{"compound": "CoTe2", "space_group": "No. 205", "method": "PET-OMAD-S (machine-learned potential)", "volume per atom [Å³ per atom]": 20.1, "experimental value": "CoTe2 (Pnnm): volume = 21.60 Å³/atom (diffraction)"}
{"compound": "Cs2ZnBr4", "space_group": "No. 62", "method": "rSCAN", "remark": "doubtful: it includes the strain energy of another functional's geometry", "formation energy per atom [eV/atom]": -1.75}
{"compound": "BiSbSe2Te", "space_group": "R-3m", "system": "sheet, 2 layers", "method": "SevenNet-l3i5+D3(BJ) (machine-learned potential)", "cleaving energy [J/m^2]": 0.40}
{"compound": "Ti3Co3Ge2Si", "space_group": "No. 143", "system": "neutral Ge monovacancy (next to 6 Co and 3 Ti), 27-atom supercell, referenced to the pure elements", "method": "DFT (PBEsol)", "formation energy E_f [eV]": 2.82}
{"compound": "Na2TaNbO6", "space_group": "No. 146", "method": "DFT (PBE)", "effective mass of electrons [m₀]": 0.62}
{"compound": "Cu2Sb", "space_group": "P4/nmm", "method": "DFT (PBEsol)", "near-Fermi-level density of states (DOS, window half-width ≈ 0.4 eV) [states/eV per atom]": 0.294}
{"compound": "Ru", "space_group": "Fm-3m", "system": "(111) surface, 8.7 Å film", "method": "DFT (PBE)", "remark": "doubtful: it includes the strain energy of another functional's geometry", "surface energy [J/m^2]": 2.43}
{"compound": "(11-20)-oriented C2Si surface", "space_group": "No. 156", "system": "7.4 Å thin film", "method": "DFT (LDA)", "remark": "doubtful: it includes the strain energy of another functional's geometry", "surface energy [J/m^2]": 2.60}
{"compound": "(0 0 1)-oriented ZrTa2C3 surface", "space_group": "No. 71", "system": "4.8 Å thin film", "method": "DFT (PBE)", "near-Fermi-level density of states (DOS, window half-width ≈ 0.2 eV) [states/eV per atom]": 0.608}
{"compound": "(1 1 0)-oriented ScAlN2 surface", "space_group": "No. 123", "system": "8.7 Å thin film", "method": "hybrid DFT (HSE06)", "IP [eV]": 4.31}
{"compound": "(0001)-oriented Ga13C2 surface", "space_group": "No. 166", "system": "11.9 Å thin film", "method": "PBE+D3(BJ)", "remark": "doubtful", "electron work function [eV]": 3.73}
{"compound": "(0 1 0)-oriented TaVO5 surface", "space_group": "No. 11", "system": "7.4 Å thin film", "method": "DFT (r2SCAN)", "surface energy [J/m^2]": 0.64}
{"compound": "Sn3GeO8", "space_group": "Pmmm", "system": "Bi substituting for Sn (site 1 of 3), 1 in 6", "method": "SCAN", "calculated widest gap in the density of states around EF [eV]": 1.299, "calculated energy gap between occupied and unoccupied states [eV]": 0.000}
{"compound": "(0 0 1)-oriented cubic SrSi2 surface", "system": "8.1 Å thin film", "method": "DFT (PBEsol)", "electron work function [eV]": 3.62}
{"compound": "NbWMo2S8", "space_group": "No. 156", "system": "neutral S monovacancy (site 6 of 8), 36-atom supercell, referenced to the pure elements", "method": "PBE+D3(BJ)", "formation energy E_f [eV]": 3.37}
{"compound": "Mg2Zn3O5", "space_group": "No. 8", "system": "Au replacing Mg (site 2 of 2), 16.7% Au-doped", "method": "DFT (r2SCAN)", "total spin moment ms of the cell [μ_B]": 1, "largest on-site spin moment [μ_B]": 0.353}
{"compound": "(1 1 0)-oriented CuAu-type NaBi surface", "system": "4.8 Å thin film", "method": "MACE-MPA-0 (machine-learned potential)", "surface energy [J/m^2]": 0.24}
{"compound": "L12 Fe3Pt", "space_group": "Pm-3m", "system": "(111) surface, 4.2 Å film", "method": "WC", "electron work function [eV]": 4.81}
{"compound": "SnO", "system": "sheet", "method": "hybrid DFT (HSE06)", "IP [eV]": 6.08}
{"compound": "(11-20)-oriented InAlSb2 surface", "space_group": "No. 156", "system": "4.5 Å thin film", "method": "DFT (PBE)", "average nearest-neighbor distance [Å]": 2.690, "vertical distance between the film's topmost and bottommost nuclei [Å]": 3.047, "shortest interatomic distance [Å]": 2.649}
{"compound": "(1 1 0)-oriented HfTiSi4 surface", "space_group": "No. 22", "system": "6.3 Å thin film", "method": "DFT (PBEsol)", "average nearest-neighbor distance [Å]": 2.486, "vertical distance between the film's topmost and bottommost nuclei [Å]": 5.615, "shortest interatomic distance [Å]": 2.420}
{"compound": "MgSc4In2HfO12", "space_group": "No. 5", "method": "WC", "formation energy per atom [eV/atom]": -2.89}
{"compound": "Sc2In3GaN6", "space_group": "No. 99", "system": "Y replacing Sc (site 1 of 2), 1 in every 8 substituted", "method": "DFT (PBEsol)", "remark": "doubtful: it includes the strain energy of another functional's geometry", "ΔE_sub [eV]": 0.40}
{"compound": "Ga2SbAs", "space_group": "No. 115", "system": "neutral Ga monovacancy (next to 2 As and 2 Sb), 24-site supercell", "method": "DFT (LDA)", "average outward breathing displacement of the defect's nearest neighbours [Å]": -0.430, "maximum host-atom displacement [Å]": 0.571}
{"compound": "Si3Ge", "space_group": "No. 115", "method": "DFT (LDA)", "highest zone-center phonon frequency of the computed cell [1/cm]": 490.5, "mixing enthalpy (reference states: Ge and Si, both in space group Fd-3m) [meV atom⁻¹]": 11.91}
{"compound": "wurtzite CdS", "method": "Stillinger-Weber (force field)", "volume per atom [Å³ per atom]": 24.8, "experimental value": "volume = 25.12 Å³/atom (diffraction)"}
{"compound": "Hf2TiSe6", "space_group": "C2/m", "system": "sheet, 2 layers", "method": "r2SCAN+D3(BJ)", "EA [eV]": 5.36}
{"compound": "BiSb3Se4Te2", "system": "neutral Bi antisite on the Se site (site 2 of 4) in a sheet, 20-site supercell", "method": "DFT (r2SCAN)", "thickness between the outermost atoms [Å]": 7.705, "average outward breathing displacement of the defect's nearest neighbours [Å]": -0.022, "maximum host-atom displacement [Å]": 0.260}
{"compound": "InAl3As4", "space_group": "No. 8", "method": "DFT (PBEsol)", "formation energy per atom [eV/atom]": -0.37}
{"compound": "(1 1 0)-oriented GaSb surface", "system": "6.6 Å thin film", "method": "DFT (PBE)", "surface energy [J/m^2]": 0.47}
{"compound": "(1 0 0)-oriented AlCu surface", "space_group": "No. 12", "system": "7.6 Å thin film", "method": "DFT (r2SCAN)", "surface energy [J/m^2]": 1.41}
{"compound": "BiSbI6", "space_group": "No. 149", "system": "atomically thin sheet, 1-layer-thick film", "method": "r2SCAN+D3(BJ)", "EA [eV]": 3.85}